Calculated properties

CuAlSn2O6 (R3), at 4 GPa
functional: r2SCAN
density of states within about 0.2 eV of the Fermi level: 0.627 states/eV per atom

In4Se5S (#6)
functional: PBEsol
volume: 26 Å³/atom

aluminum(III) oxide (#148)
functional: PET-OMAD-S (machine-learned potential)
remark: without LO-TO splitting
top optical phonon: 717 cm-1
measured: Al2O3 (corundum, R-3c): highest zone-centre phonon 751 cm⁻¹ (ceramic, Raman backscattering)

NbW2Mo9 (#71), -0.75% biaxial strain in the (010) plane
functional: HSE06
calculated band gap: 0.0 eV

BaSr2Lu4O9 (R3)
functional: MACE-MPA-0 (machine-learned potential)
bulk modulus: 116 GPa

Sn2PbTe3 (#182)
functional: HSE06
volume: 34 Å³/atom

LiBaBO3 (C2/m)
functional: PBEsol
shear modulus (Hill average): 19.32 GPa
Young's modulus (Hill average): 53.31 GPa
Poisson's ratio (Hill average): 0.380
longitudinal speed of sound in a polycrystal: 4.634 km/s
transverse speed of sound in a polycrystal: 2.040 km/s

Y4O (Pm-3m)
functional: MACE-MPA-0 (machine-learned potential)
bulk modulus: 63 GPa